| Formula | Space group | Case | observed | Theory | Remark | Result |
|---|---|---|---|---|---|---|
| Sc2CI2 | P-3m1 | - | - | DFT-r2SCAN | - | theoretical Eg (direct) 1.454 eV |
| Sc4PdCu2Ga | R-3m | - | - | DFT-r2SCAN | - | lattice parameter along the a axis 4.642 angstrom; c lattice constant 22.80 angstrom; volumetric mass density 5.656 g/cm^3; average nearest-neighbor distance ⟨dNN⟩ 2.823 angstrom; min. Cu–1NN distance 2.812 angstrom; longest Cu bond length in the first coordination shell 3.322 angstrom |
| Cr4Al | I4/m | - | - | LAK | doubtful: it includes the strain energy of another functional's geometry | formation energy 0.37 eV per atom |
| Ni6CuAgIn4 | I4/mmm | - | - | DFT-HSE06 | - | formation energy -0.05 eV per atom |
| SnSiGeO6 | P1 | +2.4% biaxial strain in the (010) plane | - | DFT-PBEsol | doubtful | harmonic mean of the directional hole effective masses 5.053 m_0 |
| V3SnO8 | P2 | biaxially strained by +2.25% in the (100) plane | - | MGGAC | - | average DOS within approximately ±0.4 eV of the Fermi level 0.301 states/eV per atom; DOS spin polarization near EF 99.99 %; largest atomic spin magnetic moment 1.217 Bohr magnetons |
| Cs2GeCl5Br | I4mm | +1.5% uniaxial strain along [001] | - | PET-OMAD-S (machine-learned potential) | - | mean atomic volume 30.5 Å^3/atom |
| In5AlAs4Sb2 | Pmm2 | +5.4% [010]/[100] shear strain | - | PBEsol+D3(BJ) | - | theoretical E_gap 0.00 eV |
| SrBiFeNbO6 | R3 | biaxially strained by -1.5% in the (0001) plane | - | PBEsol+DMFT | - | largest paramagnetic-state d-shell local moment at long times 3.815 Bohr magnetons; maximum instantaneous local moment of a d shell 3.843 Bohr magnetons |
| ScMnPb | Pnma | - | - | MVS | - | average DOS within approximately ±0.4 eV of the Fermi level 0.679 states/eV per atom; largest atomic spin magnetic moment 3.922 Bohr magnetons |
| BN | F-43m | biaxially strained by -1% in the (111) plane | unstrained BN (F-43m): highest zone-centre phonon 1054 cm⁻¹ | DFT-PBEsol | without LO-TO splitting | ω_max(Γ) 1081 cm⁻¹ |
| Ni5Si | P-62m | - | - | RPA@PBEsol | doubtful: it includes the strain energy of another functional's geometry | formation energy -0.21 eV per atom |
| FePd5Sb | P4/mmm | - | - | DFT-r2SCAN | doubtful: it includes the strain energy of another functional's geometry | formation energy -0.29 eV per atom |
| ordered In0.25Ga0.75P | P3m1 | biaxially strained by -2% in the (10-10) plane | - | r2SCAN+rVV10 | - | electron effective mass 0.19 m_0 |
| ordered Cs0.5Rb0.25K0.25CdSb | C2/m | under 4 GPa pressure | - | DFT-PBEsol | - | mean atomic volume 31.6 Å^3/atom |
| ordered WAl0.5In0.5S4 | C2/m | C2/m ordered phase, 0% dissimilar pairs | - | rMS-RPBEl | doubtful: it includes the strain energy of another functional's geometry | formation energy -0.37 eV per atom |